Relaxed structures from a DFT study of vanadium (V, which isn't a vacancy) on B's site in BP (F-43m)

They can include metastable forms and reference structures, such as a clean host or a free molecule. Learned potentials proposed many of the starting structures, and made any amorphous part.

A periodic cell (B26P27V, charge +2), relaxed in r2SCAN with forces of up to 0.22 eV/Å left:
54
Lattice="-6.8043 0 6.8043 0 6.8043 6.8043 -6.8043 6.8043 0" pbc="T T T"
B -4.561 4.563 0.02
V -0.443 0.452 0.501
B -4.514 2.257 2.258
B -6.761 4.467 2.306
B -2.256 4.514 2.259
B -4.464 6.756 2.31
P -3.387 3.388 3.381
P -5.657 5.655 3.399
P -7.907 7.911 3.395
B -6.767 2.291 4.481
B -2.254 2.255 4.508
B -9.067 4.536 4.536
B -4.521 4.519 4.523
B -6.783 6.785 4.532
B -2.292 6.762 4.481
B -4.535 9.069 4.537
B -4.563 0.024 4.561
B -0.018 4.565 4.562
P -5.662 3.402 5.649
P -3.403 5.661 5.649
P -10.176 7.925 5.645
P -7.922 10.177 5.644
P -7.926 5.662 5.657
P -5.661 7.927 5.657
B -4.47 2.306 6.744
B -2.303 4.471 6.744
B -6.785 4.531 6.789
B -9.055 6.795 6.796
B -4.529 6.787 6.789
B -6.794 9.056 6.796
P -7.917 3.403 7.907
P -10.178 5.655 7.92
P -5.663 5.665 7.921
P -7.925 7.926 7.921
P -3.402 7.921 7.905
P -10.2 10.202 7.947
P -5.656 10.18 7.921
P -12.193 8.065 8.065
P -8.062 12.2 8.057
B -4.538 4.541 9.072
B -6.794 6.796 9.06
B -13.588 9.076 9.073
B -9.053 9.057 9.067
B -9.073 13.595 9.07
P -7.926 5.656 10.176
P -10.193 7.94 10.207
P -5.657 7.93 10.176
P -12.461 10.234 10.226
P -7.935 10.196 10.206
P -10.231 12.464 10.227
P -8.04 8.036 12.239
P -10.231 10.233 12.457
P -12.557 12.564 12.545
B -9.082 9.082 13.584

A periodic cell (B26P27V, atomic moments summing to 1.7 μB), relaxed in r2SCAN with forces of up to 0.12 eV/Å left:
54
Lattice="-6.8043 0 6.8043 0 6.8043 6.8043 -6.8043 6.8043 0" pbc="T T T"
V -6.804 6.805 0.141
B -2.304 0.016 2.304
B -0.01 2.306 2.303
B -6.793 4.5 2.303
B -4.499 6.791 2.304
P -3.401 3.403 3.393
P -5.675 5.675 3.397
P -7.933 7.936 3.397
B -4.519 0.006 4.517
B -6.803 2.284 4.518
B -9.07 4.538 4.538
B -4.539 4.539 4.536
B -6.804 6.805 4.538
B -2.283 6.8 4.517
B -9.068 9.072 4.536
B -4.537 9.073 4.538
P -5.676 3.405 5.66
P -7.938 5.671 5.663
P -3.405 5.676 5.659
P -10.202 7.935 5.659
P -5.669 7.94 5.663
P -7.931 10.206 5.66
B -4.506 2.299 6.78
B -6.803 4.538 6.804
B -2.296 4.508 6.78
B -9.071 6.805 6.804
B -4.536 6.806 6.805
B -6.804 9.072 6.804
P -7.938 3.404 7.923
P -10.205 5.669 7.924
P -5.671 5.673 7.93
P -7.937 7.937 7.93
P -3.403 7.942 7.924
P -10.206 10.208 7.926
P -5.669 10.207 7.923
P -12.301 8.109 8.096
P -8.111 12.305 8.096
B -9.07 4.538 9.068
B -4.54 4.541 9.074
B -6.804 6.805 9.072
B -9.068 9.069 9.074
B -4.537 9.073 9.068
P -7.937 5.67 10.196
P -10.194 7.93 10.21
P -5.67 7.94 10.196
P -12.483 10.219 10.209
P -7.928 10.196 10.209
P -10.217 12.485 10.21
B -6.804 4.522 11.322
P -8.035 8.033 12.357
P -12.377 12.382 12.357
P -10.206 10.207 12.47
B -9.094 9.097 13.595
B -11.317 11.319 13.595

A periodic cell (B26P27V, charge -2), relaxed in r2SCAN with forces of up to 0.17 eV/Å left:
54
Lattice="-6.8043 0 6.8043 0 6.8043 6.8043 -6.8043 6.8043 0" pbc="T T T"
B -2.285 4.517 2.286
B -4.545 6.809 2.282
B -6.805 9.06 2.283
P -3.419 3.384 3.408
P -5.677 5.659 3.399
P -7.951 7.931 3.401
B -4.539 4.539 4.545
B -6.814 6.794 4.549
B -9.067 9.066 4.547
B -2.294 6.79 4.559
B -4.548 9.063 4.554
B -6.819 11.325 4.565
V -5.723 1.082 5.729
P -5.655 3.483 5.701
P -3.409 5.647 5.678
P -7.953 5.66 5.683
P -10.127 7.942 5.7
P -5.682 7.927 5.681
P -7.96 10.202 5.678
B -6.831 4.537 6.829
B -9.07 6.786 6.834
B -4.548 6.789 6.822
B -11.283 9.142 6.836
B -6.819 9.063 6.822
B -2.29 9.057 6.805
B -9.079 11.332 6.835
B -4.546 11.324 6.801
P -7.953 3.378 7.94
P -10.226 5.659 7.942
P -3.405 7.927 7.949
P -5.676 10.204 7.947
P -7.929 12.478 7.936
P -5.692 5.654 7.951
P -12.517 7.899 7.968
P -7.955 7.925 7.954
P -10.203 10.209 7.98
B -6.841 6.772 9.081
B -9.077 9.059 9.109
B -4.545 9.062 9.077
B -11.36 11.337 9.105
B -6.82 11.334 9.084
B -9.078 13.59 9.086
P -5.703 7.907 10.111
P -7.961 5.65 10.227
P -10.217 7.917 10.224
P -12.498 10.199 10.224
P -7.927 10.204 10.212
P -10.218 12.482 10.214
B -4.545 6.765 11.31
B -6.882 9.051 11.311
B -9.083 11.331 11.357
P -8.021 7.909 12.485
P -10.216 10.197 12.488
P -12.532 12.406 12.52

A periodic cell (B26P27V, charge -2, atomic moments summing to 1.4 μB), relaxed in r2SCAN with forces of up to 0.16 eV/Å left:
54
Lattice="-6.8043 0 6.8043 0 6.8043 6.8043 -6.8043 6.8043 0" pbc="T T T"
B -2.288 4.517 2.283
B -4.544 6.806 2.294
B -6.806 9.062 2.294
P -3.427 3.378 3.408
P -5.687 5.659 3.397
P -7.952 7.923 3.398
B -4.554 4.528 4.544
B -9.08 9.054 4.544
B -9.083 4.527 4.557
B -6.817 6.793 4.551
B -2.295 6.788 4.556
B -4.546 9.064 4.558
B -6.821 11.316 4.555
V -5.732 1.077 5.733
P -5.668 3.46 5.709
P -3.414 5.645 5.676
P -7.953 5.658 5.686
P -10.149 7.938 5.708
P -5.684 7.927 5.68
P -7.965 10.197 5.675
B -6.825 4.531 6.84
B -9.077 6.788 6.841
B -4.55 6.787 6.821
B -6.823 9.062 6.82
B -2.29 9.055 6.814
B -9.072 11.342 6.834
B -4.551 11.32 6.812
B -11.274 9.141 6.895
P -7.953 3.373 7.948
P -10.234 5.659 7.948
P -3.406 7.922 7.95
P -5.687 10.205 7.949
P -7.922 12.498 7.9
P -5.686 5.654 7.955
P -7.957 7.927 7.955
P -12.438 7.978 7.998
P -10.179 10.235 7.959
B -6.84 6.773 9.076
B -9.08 9.07 9.103
B -4.554 9.055 9.068
B -11.348 11.334 9.103
B -6.834 11.346 9.072
B -9.072 13.581 9.076
P -5.704 7.908 10.122
P -7.963 5.647 10.223
P -10.214 7.922 10.225
P -12.494 10.199 10.224
P -7.935 10.214 10.206
P -10.204 12.479 10.207
B -6.904 9.057 11.292
B -11.351 13.527 11.296
P -8.023 7.913 12.487
P -10.214 10.198 12.494
P -12.499 12.392 12.485

A periodic cell (B26P27V, charge -4), relaxed in r2SCAN with forces of up to 0.14 eV/Å left:
54
Lattice="-6.8043 0 6.8043 0 6.8043 6.8043 -6.8043 6.8043 0" pbc="T T T"
B -2.285 4.521 2.289
B -4.553 6.804 2.293
B -6.806 9.055 2.292
P -3.426 3.381 3.412
P -5.679 5.653 3.399
P -7.959 7.93 3.4
B -4.548 4.531 4.553
B -6.817 6.793 4.551
B -2.286 6.798 4.564
B -9.084 9.061 4.553
B -4.549 9.062 4.555
B -6.814 11.318 4.56
V -5.701 1.102 5.696
P -5.677 3.454 5.671
P -3.408 5.647 5.673
P -7.956 5.656 5.689
P -10.164 7.939 5.673
P -5.684 7.927 5.687
P -7.965 10.201 5.671
B -6.816 4.528 6.83
B -9.086 6.798 6.826
B -4.547 6.787 6.825
B -6.824 9.064 6.824
B -2.282 9.053 6.808
B -9.074 11.339 6.837
B -4.554 11.324 6.808
B -11.305 9.119 6.912
P -7.948 3.377 7.948
P -10.234 5.662 7.946
P -10.194 10.219 7.945
P -7.92 12.498 7.906
P -5.689 5.654 7.957
P -7.956 7.921 7.956
P -3.406 7.933 7.951
P -12.447 7.97 8
P -5.678 10.206 7.951
B -6.828 6.783 9.091
B -9.083 9.065 9.097
B -4.556 9.055 9.086
B -11.346 11.334 9.096
B -6.834 11.339 9.08
B -9.077 13.583 9.082
P -7.957 5.653 10.222
P -10.214 7.913 10.219
P -5.699 7.911 10.157
P -12.5 10.2 10.215
P -7.932 10.195 10.213
P -10.217 12.485 10.214
B -6.908 9.073 11.318
B -11.357 13.497 11.309
B -9.084 11.33 11.359
P -8.004 7.92 12.476
P -10.214 10.197 12.497
P -12.492 12.4 12.466

A periodic cell (B26P27V, charge -3, atomic moments summing to 0.7 μB), relaxed in r2SCAN with forces of up to 0.13 eV/Å left:
54
Lattice="-6.8043 0 6.8043 0 6.8043 6.8043 -6.8043 6.8043 0" pbc="T T T"
B -2.283 4.521 2.285
B -4.541 6.814 2.284
B -6.8 9.067 2.286
P -3.422 3.384 3.409
P -5.674 5.663 3.394
P -7.949 7.936 3.397
B -9.078 4.532 4.549
B -4.54 4.538 4.549
B -6.811 6.798 4.547
B -9.071 9.069 4.549
B -2.291 6.792 4.559
B -4.544 9.068 4.552
B -6.817 11.324 4.559
V -5.719 1.09 5.707
P -5.65 3.465 5.695
P -3.405 5.649 5.676
P -7.951 5.663 5.682
P -5.68 7.932 5.68
P -10.146 7.952 5.69
P -7.959 10.208 5.675
B -6.819 4.534 6.822
B -9.076 6.797 6.826
B -4.546 6.792 6.822
B -6.817 9.068 6.821
B -2.286 9.06 6.803
B -9.069 11.344 6.841
B -4.545 11.327 6.8
B -11.275 9.145 6.878
P -7.948 3.381 7.939
P -10.225 5.664 7.94
P -3.401 7.931 7.949
P -5.676 10.213 7.947
P -7.917 12.504 7.914
P -5.689 5.656 7.951
P -7.954 7.927 7.951
P -12.457 7.964 7.98
P -10.184 10.227 7.961
B -6.835 6.778 9.082
B -9.074 9.07 9.102
B -4.547 9.063 9.078
B -11.348 11.34 9.1
B -6.826 11.348 9.076
B -9.07 13.589 9.082
P -5.701 7.912 10.125
P -7.958 5.653 10.221
P -10.209 7.92 10.22
P -12.495 10.207 10.22
P -7.921 10.206 10.207
P -10.211 12.491 10.207
B -6.91 9.052 11.305
B -11.351 13.523 11.307
P -8.019 7.922 12.468
P -10.209 10.203 12.489
P -12.492 12.4 12.468

A periodic cell (B26P27V, charge -1, atomic moments summing to 0.7 μB), relaxed in r2SCAN with forces of up to 0.19 eV/Å left:
54
Lattice="-6.8043 0 6.8043 0 6.8043 6.8043 -6.8043 6.8043 0" pbc="T T T"
B -2.287 4.516 2.285
B -4.541 6.806 2.288
B -6.806 9.063 2.287
P -3.424 3.379 3.408
P -5.684 5.661 3.399
P -7.948 7.925 3.4
B -4.548 4.536 4.539
B -6.814 6.795 4.55
B -9.07 9.058 4.539
B -9.084 4.529 4.558
B -2.294 6.788 4.553
B -4.546 9.065 4.555
B -6.822 11.32 4.556
V -5.727 1.075 5.749
P -5.66 3.474 5.71
P -7.951 5.662 5.682
P -3.415 5.651 5.677
P -10.133 7.946 5.712
P -5.682 7.928 5.678
P -7.96 10.194 5.677
B -6.829 4.534 6.836
B -9.074 6.785 6.84
B -4.551 6.79 6.82
B -11.271 9.148 6.849
B -6.819 9.06 6.82
B -2.291 9.06 6.814
B -9.074 11.338 6.821
B -4.546 11.321 6.814
P -7.953 3.378 7.946
P -10.227 5.657 7.947
P -5.689 5.656 7.95
P -3.407 7.924 7.946
P -5.683 10.2 7.946
P -7.935 12.472 7.934
P -12.485 7.927 7.981
P -7.956 7.926 7.952
P -10.191 10.226 7.981
B -6.843 6.771 9.072
B -9.076 9.063 9.106
B -4.548 9.059 9.065
B -11.357 11.339 9.105
B -6.821 11.336 9.08
B -9.076 13.592 9.08
P -5.704 7.911 10.104
P -7.962 5.648 10.223
P -10.215 7.924 10.225
P -12.492 10.198 10.225
P -7.937 10.215 10.21
P -10.208 12.476 10.213
B -4.557 6.759 11.293
B -6.879 9.049 11.292
P -8.025 7.909 12.498
P -10.216 10.197 12.49
P -12.526 12.394 12.523

A periodic cell (B26P27V, charge -1, atomic moments summing to 2.1 μB), relaxed in r2SCAN with forces of up to 0.15 eV/Å left:
54
Lattice="-6.8043 0 6.8043 0 6.8043 6.8043 -6.8043 6.8043 0" pbc="T T T"
B -2.284 4.521 2.287
B -4.538 6.793 2.304
B -6.816 9.072 2.303
P -3.425 3.383 3.412
P -5.692 5.657 3.398
P -7.954 7.92 3.398
B -4.55 4.537 4.543
B -9.075 9.062 4.543
B -6.817 6.795 4.551
B -2.299 6.784 4.553
B -4.548 9.063 4.556
B -6.824 11.311 4.552
P -5.692 3.466 5.682
P -3.414 5.649 5.68
P -7.952 5.659 5.679
P -10.147 7.919 5.683
P -5.684 7.927 5.681
P -7.961 10.199 5.68
V -5.76 1.046 5.775
B -6.831 4.536 6.839
B -9.075 6.78 6.839
B -4.549 6.791 6.82
B -6.821 9.062 6.82
B -2.295 9.066 6.819
B -9.075 11.34 6.833
B -4.542 11.315 6.818
B -11.289 9.123 6.895
P -3.408 7.922 7.949
P -5.69 10.205 7.948
P -7.923 12.497 7.898
P -7.955 3.38 7.953
P -10.229 5.655 7.953
P -5.684 5.658 7.952
P -7.953 7.927 7.952
P -12.436 7.978 8.041
P -10.182 10.231 7.954
B -6.833 6.778 9.084
B -9.085 9.063 9.093
B -4.55 9.062 9.073
B -11.352 11.33 9.092
B -6.837 11.349 9.066
B -9.069 13.581 9.068
P -7.959 5.651 10.226
P -10.215 7.922 10.224
P -5.693 7.918 10.151
P -12.492 10.199 10.223
P -7.95 10.223 10.186
P -10.19 12.466 10.186
B -6.909 9.105 11.302
B -11.309 13.508 11.302
B -9.085 11.329 11.357
P -8.035 7.931 12.475
P -10.217 10.195 12.49
P -12.475 12.377 12.468

A periodic cell (B26P27V, charge +1, atomic moments summing to 2.4 μB), relaxed in r2SCAN with forces of up to 0.25 eV/Å left:
54
Lattice="-6.8043 0 6.8043 0 6.8043 6.8043 -6.8043 6.8043 0" pbc="T T T"
V -0.644 0.644 0.682
P -3.374 3.377 3.367
P -5.646 5.647 3.377
P -7.897 7.9 3.396
B -4.511 4.512 4.505
B -6.77 6.773 4.516
B -9.049 9.049 4.495
B -4.581 0.005 4.576
P -5.644 3.387 5.639
P -3.385 5.647 5.639
P -10.177 7.923 5.647
P -7.923 10.177 5.647
P -7.917 5.656 5.653
P -5.652 7.92 5.653
B -4.465 2.292 6.753
B -6.772 4.52 6.772
B -2.291 4.466 6.753
B -9.049 6.79 6.786
B -4.517 6.775 6.772
B -6.787 9.052 6.785
P -7.898 3.391 7.896
P -10.181 5.652 7.918
P -5.654 5.657 7.918
P -7.921 7.924 7.922
P -3.389 7.902 7.896
P -5.651 10.183 7.92
P -10.199 10.2 7.95
P -12.21 8.067 8.052
P -8.073 12.205 8.056
B -9.047 4.506 9.045
B -6.788 6.791 9.05
B -4.504 9.05 9.045
B -4.536 4.537 9.074
B -11.269 6.774 9.088
B -13.532 9.101 9.093
B -9.053 9.055 9.062
B -6.776 11.27 9.088
B -9.1 13.54 9.096
P -7.922 5.653 10.18
P -10.193 7.929 10.208
P -5.651 7.927 10.181
P -7.929 10.192 10.209
P -12.468 10.248 10.253
P -10.249 12.468 10.256
B -9.084 6.777 11.275
B -11.331 9.072 11.336
B -6.775 9.087 11.276
B -9.068 11.334 11.337
B -6.805 4.581 11.378
P -8.025 8.028 12.252
P -10.239 10.241 12.471
P -12.588 12.588 12.596
B -9.087 9.089 13.518
B -11.381 11.384 13.601

A periodic cell (B26P27V, charge +1, atomic moments summing to 0.9 μB), relaxed in r2SCAN with forces of up to 0.30 eV/Å left:
54
Lattice="-6.8043 0 6.8043 0 6.8043 6.8043 -6.8043 6.8043 0" pbc="T T T"
B -2.27 2.277 0.007
V -6.599 6.563 0.277
B -2.345 0.057 2.307
B -4.56 2.309 2.253
B -0.038 2.335 2.298
B -6.83 4.542 2.299
P -3.426 3.435 3.382
P -5.699 5.715 3.4
P -7.957 7.964 3.396
B -4.521 0.056 4.477
B -6.804 2.277 4.543
B -2.292 2.297 4.525
B -9.087 4.559 4.541
B -4.562 4.564 4.523
B -6.83 6.837 4.539
B -2.264 6.809 4.545
P -3.432 5.698 5.649
P -7.954 10.226 5.649
P -5.692 3.436 5.656
P -7.958 5.697 5.664
P -10.218 7.962 5.652
P -5.692 7.967 5.662
B -4.524 2.325 6.766
B -2.334 4.518 6.761
B -11.353 4.564 6.79
B -6.823 4.564 6.8
B -9.091 6.835 6.797
B -4.558 6.83 6.797
B -6.829 9.102 6.796
P -7.957 3.434 7.925
P -10.226 5.712 7.922
P -5.689 5.697 7.922
P -7.956 7.963 7.924
P -3.434 7.97 7.921
P -10.225 10.218 7.936
P -5.704 10.241 7.916
P -12.329 8.165 8.089
P -8.211 12.331 8.098
B -9.1 4.564 9.058
B -4.56 4.564 9.066
B -11.315 6.841 9.119
B -6.822 6.83 9.058
B -9.078 9.088 9.08
P -7.961 5.693 10.175
P -10.184 7.957 10.238
P -5.69 7.974 10.173
P -12.494 10.225 10.196
P -7.95 10.204 10.23
P -10.23 12.5 10.205
B -6.842 4.522 11.275
B -11.354 9.094 11.345
P -12.38 12.389 12.219
P -7.923 7.925 12.456
P -10.208 10.216 12.468

A periodic cell (B26P27V, charge +1, atomic moments summing to 2.5 μB), relaxed in r2SCAN with forces of up to 0.14 eV/Å left:
54
Lattice="-6.8043 0 6.8043 0 6.8043 6.8043 -6.8043 6.8043 0" pbc="T T T"
V -6.82 6.819 0.289
P -3.416 3.421 3.38
P -5.694 5.697 3.385
P -7.942 7.95 3.385
B -4.546 0.029 4.521
B -2.276 2.285 4.513
B -4.555 4.558 4.514
B -6.818 6.824 4.523
P -5.69 3.432 5.647
P -3.43 5.694 5.646
P -10.205 7.953 5.646
P -7.944 10.215 5.647
P -7.951 5.69 5.655
P -5.684 7.957 5.655
B -4.509 2.328 6.74
B -2.322 4.515 6.739
B -6.817 4.559 6.792
B -9.082 6.823 6.791
B -4.553 6.823 6.791
B -6.818 9.087 6.791
P -7.953 3.43 7.917
P -10.211 5.687 7.916
P -5.687 5.693 7.924
P -7.948 7.953 7.924
P -3.425 7.96 7.916
P -10.22 10.225 7.945
P -5.683 10.218 7.916
P -12.248 8.197 8.116
P -8.196 12.249 8.121
B -6.825 2.331 9.088
B -9.082 4.559 9.061
B -4.56 4.566 9.069
B -11.313 6.81 9.087
B -6.817 6.824 9.063
B -2.323 6.837 9.087
B -9.075 9.08 9.069
B -4.554 9.089 9.06
B -6.809 11.315 9.089
P -7.95 5.69 10.192
P -10.198 7.951 10.224
P -5.686 7.957 10.192
P -12.494 10.248 10.224
P -7.946 10.201 10.225
P -10.241 12.499 10.225
B -6.821 4.556 11.328
B -9.088 6.814 11.326
B -11.35 9.095 11.335
B -6.813 9.09 11.329
B -9.088 11.355 11.335
P -8.018 8.018 12.399
P -12.42 12.432 12.397
P -10.219 10.225 12.476
B -9.103 9.108 13.59
B -11.336 11.343 13.589

A periodic cell (B26P27V, charge +1, atomic moments summing to 0.8 μB), relaxed in r2SCAN with forces of up to 0.18 eV/Å left:
54
Lattice="-6.8043 0 6.8043 0 6.8043 6.8043 -6.8043 6.8043 0" pbc="T T T"
B -2.281 4.522 2.282
B -4.532 6.792 2.295
B -6.817 9.075 2.296
P -3.417 3.387 3.403
P -5.689 5.665 3.401
P -7.946 7.922 3.402
B -2.264 2.262 4.527
B -4.542 4.541 4.527
B -6.814 6.796 4.549
B -2.298 6.778 4.547
B -6.831 11.312 4.548
B -9.086 4.528 4.566
B -4.547 9.064 4.557
P -5.666 3.482 5.686
P -7.946 5.665 5.679
P -3.422 5.657 5.676
P -10.126 7.944 5.693
P -5.683 7.928 5.678
P -7.956 10.188 5.678
V -5.743 1.068 5.771
B -6.827 4.534 6.837
B -2.281 4.528 6.801
B -9.074 6.781 6.84
B -4.551 6.793 6.817
B -11.274 9.13 6.841
B -6.818 9.059 6.817
B -2.291 9.065 6.826
B -4.543 11.318 6.827
P -7.953 3.384 7.95
P -5.682 5.661 7.945
P -7.95 7.928 7.947
P -3.416 7.923 7.945
P -5.689 10.195 7.946
P -10.223 5.654 7.951
P -12.473 7.939 8.032
P -10.192 10.227 7.988
P -7.968 12.449 7.952
B -6.838 6.774 9.073
B -9.079 9.053 9.097
B -4.543 9.067 9.066
B -11.364 11.338 9.099
B -6.814 11.337 9.076
B -9.079 13.604 9.077
P -5.697 7.923 10.118
P -7.958 5.651 10.222
P -10.217 7.931 10.227
P -12.486 10.196 10.228
P -7.964 10.228 10.201
P -10.193 12.454 10.204
B -6.866 9.082 11.288
B -11.335 13.555 11.302
P -8.037 7.902 12.507
P -10.221 10.193 12.49
P -12.514 12.375 12.509

A periodic cell (B63P64V, charge +1, atomic moments summing to 0.9 μB), relaxed in r2SCAN with forces of up to 0.25 eV/Å left:
128
Lattice="-9.0723 0 9.0723 0 9.0723 9.0723 -9.0723 9.0723 0" pbc="T T T"
B -2.296 2.308 0.017
B -4.528 4.526 0.01
B -6.75 6.743 0.012
B -2.307 0.021 2.315
B -4.535 2.264 2.275
B -0.011 2.314 2.31
B -6.798 4.524 2.275
B -2.269 4.542 2.277
B -9.059 6.748 2.314
B -4.532 6.799 2.274
B -6.785 9.056 2.286
P -3.399 3.402 3.406
P -5.668 5.668 3.406
P -7.94 7.935 3.412
P -10.199 10.209 3.418
B -6.798 2.264 4.538
B -9.064 4.526 4.543
B -4.533 4.532 4.54
B -11.334 6.796 4.546
B -6.8 6.799 4.539
B -2.265 6.799 4.541
B -13.605 9.075 4.541
B -9.069 9.067 4.544
B -4.532 9.063 4.54
B -11.339 11.338 4.543
B -6.803 11.333 4.541
B -9.074 13.6 4.538
P -5.667 3.402 5.674
P -7.936 5.672 5.673
P -3.399 5.668 5.675
P -10.203 7.936 5.677
P -5.668 7.936 5.674
P -12.47 10.205 5.676
P -7.935 10.203 5.676
P -10.203 12.47 5.675
B -6.757 0.02 6.768
B -9.055 2.308 6.776
B -11.334 4.535 6.811
B -6.796 4.542 6.803
B -13.598 6.795 6.81
B -9.067 6.801 6.808
B -4.534 6.799 6.806
B -11.337 9.067 6.808
B -6.8 9.066 6.808
B -2.279 9.056 6.795
B -13.601 11.338 6.806
B -9.07 11.332 6.808
B -4.53 11.332 6.813
B -11.339 13.598 6.806
B -6.797 13.591 6.807
B -9.077 15.818 6.764
P -7.931 3.423 7.937
P -10.203 5.674 7.942
P -5.667 5.672 7.942
P -12.468 7.935 7.942
P -7.935 7.937 7.942
P -3.407 7.934 7.947
P -14.727 10.21 7.945
P -10.203 10.202 7.942
P -5.668 10.202 7.942
P -12.471 12.47 7.943
P -7.933 12.463 7.942
P -10.202 14.72 7.944
B -6.762 2.315 9.059
B -9.068 4.542 9.077
B -11.336 6.801 9.078
B -6.801 6.802 9.075
B -13.6 9.067 9.076
B -9.069 9.066 9.077
B -4.535 9.067 9.078
B -11.337 11.332 9.075
B -6.8 11.331 9.078
B -13.609 13.6 9.071
B -9.068 13.591 9.078
B -11.384 15.818 9.066
V -9.061 18.032 9.092
P -10.208 3.423 10.215
P -12.472 5.672 10.211
P -7.935 5.675 10.211
P -14.73 7.933 10.206
P -10.203 7.937 10.211
P -5.67 7.936 10.211
P -12.469 10.203 10.211
P -7.935 10.202 10.211
P -3.409 10.21 10.208
P -14.721 12.494 10.212
P -10.203 12.463 10.212
P -5.667 12.469 10.211
P -12.498 14.708 10.213
P -7.934 14.72 10.209
P -16.902 10.373 10.313
P -10.39 16.834 10.389
B -9.07 6.802 11.345
B -11.337 9.066 11.346
B -6.801 9.067 11.345
B -13.603 11.334 11.342
B -9.067 11.331 11.346
B -15.874 13.611 11.344
B -11.338 13.591 11.346
B -13.611 15.869 11.344
P -10.203 5.673 12.48
P -12.47 7.936 12.479
P -7.934 7.936 12.477
P -14.73 10.205 12.487
P -10.203 10.202 12.478
P -5.669 10.205 12.477
P -17.006 12.494 12.497
P -12.472 12.465 12.484
P -7.935 12.469 12.479
P -14.739 14.739 12.48
P -10.204 14.709 12.503
P -12.494 17.003 12.502
B -9.067 9.067 13.611
B -11.332 11.332 13.616
B -13.604 13.601 13.613
B -15.874 15.868 13.609
P -10.198 7.934 14.74
P -12.478 10.203 14.741
P -7.938 10.209 14.738
P -14.735 12.465 14.746
P -10.201 12.49 14.733
P -17.004 14.708 14.722
P -12.469 14.737 14.748
P -14.716 17.002 14.726
P -16.827 16.835 16.84
P -10.295 10.351 16.924
P -12.485 12.491 17.017
P -14.711 14.707 17.013

A periodic cell (B63P64V, charge +2), relaxed in r2SCAN:
128
Lattice="-9.0723 0 9.0723 0 9.0723 9.0723 -9.0723 9.0723 0" pbc="T T T"
B -4.551 4.551 0.008
B -6.845 6.844 0.031
V -0.481 0.483 0.479
B -4.533 2.27 2.27
B -6.798 4.529 2.273
B -2.271 4.532 2.27
B -9.047 6.736 2.332
B -4.529 6.798 2.273
B -6.737 9.045 2.333
P -3.402 3.402 3.401
P -5.668 5.667 3.401
P -7.934 7.933 3.423
P -10.194 10.193 3.417
B -6.798 2.274 4.529
B -2.271 2.271 4.532
B -9.061 4.538 4.536
B -4.536 4.536 4.535
B -6.798 6.797 4.542
B -2.275 6.798 4.528
B -9.066 9.065 4.548
B -4.538 9.06 4.537
B -6.804 11.345 4.55
B -4.551 0.009 4.55
B -0.009 4.551 4.551
B -11.345 6.803 4.55
P -5.668 3.402 5.667
P -7.938 5.672 5.673
P -3.403 5.668 5.667
P -10.209 7.938 5.679
P -5.674 7.937 5.673
P -12.472 10.205 5.67
P -7.939 10.208 5.679
P -10.206 12.471 5.671
B -9.046 2.334 6.734
B -2.335 9.045 6.735
B -6.843 0.032 6.843
B -4.529 2.274 6.798
B -11.344 4.55 6.804
B -6.798 4.542 6.798
B -2.275 4.529 6.798
B -13.627 6.819 6.819
B -9.071 6.806 6.806
B -4.543 6.798 6.798
B -0.033 6.844 6.844
B -11.342 9.075 6.808
B -6.807 9.071 6.806
B -9.075 11.342 6.808
B -4.551 11.344 6.804
B -6.82 13.627 6.819
P -7.934 3.422 7.934
P -10.209 5.679 7.938
P -5.673 5.672 7.938
P -12.476 7.942 7.943
P -7.941 7.94 7.94
P -3.423 7.932 7.934
P -14.728 10.214 7.937
P -10.208 10.207 7.941
P -5.68 10.208 7.938
P -12.472 12.471 7.939
P -7.944 12.476 7.943
P -10.215 14.727 7.937
B -6.736 2.334 9.046
B -2.334 6.736 9.046
B -9.066 4.548 9.065
B -4.537 4.537 9.059
B -11.342 6.808 9.075
B -6.807 6.806 9.07
B -13.605 9.078 9.078
B -9.074 9.074 9.073
B -4.549 9.065 9.065
B -11.341 11.34 9.074
B -6.809 11.342 9.075
B -9.079 13.605 9.078
P -10.194 3.417 10.193
P -12.472 5.67 10.205
P -7.939 5.679 10.208
P -14.728 7.937 10.213
P -10.207 7.941 10.207
P -5.68 7.938 10.208
P -12.472 10.209 10.21
P -7.942 10.207 10.207
P -3.417 10.192 10.193
P -14.712 12.512 10.217
P -10.21 12.471 10.209
P -5.671 12.471 10.205
P -12.512 14.711 10.218
P -7.938 14.728 10.213
P -16.748 10.334 10.333
P -10.333 16.749 10.332
B -6.804 4.55 11.344
B -9.076 6.808 11.341
B -4.551 6.804 11.343
B -11.341 9.073 11.34
B -6.809 9.075 11.341
B -18.137 11.347 11.347
B -13.603 11.345 11.344
B -9.074 11.341 11.341
B -11.345 13.602 11.344
B -11.347 18.135 11.346
P -10.206 5.67 12.472
P -12.473 7.938 12.472
P -7.944 7.943 12.475
P -14.713 10.218 12.511
P -10.21 10.209 12.471
P -5.671 10.205 12.472
P -16.997 12.494 12.495
P -12.482 12.481 12.481
P -7.939 12.472 12.472
P -10.219 14.712 12.51
P -14.755 14.754 12.494
P -12.495 16.995 12.495
B -6.82 6.819 13.625
B -9.079 9.078 13.604
B -11.345 11.345 13.602
B -13.617 13.616 13.616
P -10.214 7.937 14.727
P -12.512 10.218 14.712
P -7.938 10.213 14.727
P -10.219 12.511 14.711
P -14.755 12.494 14.755
P -17.022 14.771 14.771
P -12.495 14.753 14.754
P -14.771 17.021 14.77
P -10.335 10.335 16.745
P -12.495 12.495 16.996
P -14.772 14.771 17.021
P -17.113 17.113 17.112
B -11.348 11.347 18.135
